| formula | space group | case | experiment | theory | volume per atom [Å^3/atom] |
|---|---|---|---|---|---|
| AlB4N5 | Imm2 | at 6 GPa | - | OFR2 | 6.7 |
| PtZr6Sb2 | P-62m | under biaxial strain of +3.6% in the (11-20) plane | - | rev-vdW-DF2 | 22.6 |
| GaIn3P3Sb | R3m | uniaxial [1-100] strain of -1.5% | - | HSE06 hybrid DFT | 26.3 |
| AlRhW2 | I4/mmm | - | - | r2SCAN meta-GGA | 14.9 |
| Ir3Zr2Mg | P4/mmm | - | - | BEEF-vdW | 17.4 |
| AlMoN2 | P3m1 | - | - | DFT-LDA | 10.9 |
| ZnSiF6 | R-3 | - | - | r2SCAN meta-GGA | 11.0 |
| Ge3Si | P-4m2 | - | - | r2SCAN meta-GGA | 22.1 |
| Rh2Zr | Fd-3m | - | - | MACE-MPA-0 (machine-learned potential) | 16.7 |
| Al5WTi2 | Pmm2 | - | - | MACE-MPA-0 (machine-learned potential) | 15.6 |
| anti-CdI2-type Ta2C | - | - | volume 13.77 Å³/atom (293 K, diffraction) | DFT-LDA | 13.3 |
| AuPt4 | C2/m | - | - | OFR2 | 15.5 |
| Bi2CdBa2 | Cmc21 | - | - | SevenNet-l3i5 (machine-learned potential) | 42.3 |
| KSe | Immm | - | - | HSE06 hybrid DFT | 37.8 |
| PtSnHfS6 | P3m1 | - | - | r2SCAN+rVV10 | 21.4 |
| Al2GaPtCa | I4mm | - | - | WC | 19.2 |